Computed values

cubic Laves phase PuNi2 was studied in rMS-RPBEl, where its volume per atom equals 14.3 A^3/atom. When it is measured, the volume is 15.29 Å³/atom (diffraction).